First-principles data

Measurements on IrTe2 (C2/m) find a = 19.945, b = 3.996, c = 5.313 Å (powder XRD, on the paper's own axes). Measurements on unstrained IrTe2 (P-3m1) find a density of 10.3 g/cm³ (X-ray density).
Task: estimate the r²SCAN result for IrTe2 in #12 (biaxial ε∥ = +1%, (001) plane).
Answer: lattice constant a 20.26 Å, lattice constant b 4.069 Å, lattice constant c 5.341 Å, density 10.12 g/cm³, mean distance to the nearest neighbour 2.654 Å and shortest distance from Te to its first shell of neighbours 2.629 Å

Task: estimate the RPBE result for a sheet of SnSe2.
Answer: electron affinity 5.17 eV